PBE gives rhombohedral PbSnS2 (space group R-3m, no. 166) (remark: without LO-TO splitting) a highest optical phonon frequency at Γ of 221 1/cm.
PBEsol gives tetragonal RuNiAl2 (space group P4/mmm, no. 123) (ε_[100] = -0.5%, uniaxial) (remark: without LO-TO splitting) a highest optical phonon frequency at Γ of 386 1/cm.
PBEsol predicts that rhombohedral HfSnO4 (space group R-3m, no. 166) (P = 7.5 GPa) (remark: without LO-TO splitting) has a highest optical phonon frequency at Γ of 583 1/cm.
WC predicts that cubic silver selenide (Ag2Se) (space group Pn-3m, no. 224) (remark: without LO-TO splitting) has a highest optical phonon frequency at Γ of 275 1/cm.
PBEsol gives hexagonal TiSiC2 (space group P63mc, no. 186) (remark: without LO-TO splitting) a highest optical phonon frequency at Γ of 797 1/cm.
PET-MAD-S 1.6 (machine-learned potential) gives orthorhombic SbTe2I (space group Pmma, no. 51) (remark: without LO-TO splitting) a highest optical phonon frequency at Γ of 180 1/cm.
PET-OMat-S (machine-learned potential) predicts that orthorhombic NaFeZr2O6 (space group Amm2, no. 38) (remark: not the ground state; without LO-TO splitting) has a highest optical phonon frequency at Γ of 794 1/cm.
Experimentally, La2O3 (P-3m1) has a highest zone-centre phonon of 408 cm⁻¹ (single crystal, Raman spectroscopy). PBE predicts that trigonal lanthanum oxide (La2O3) (space group P-3m1, no. 164) (remark: without LO-TO splitting) has a highest optical phonon frequency at Γ of 426 1/cm.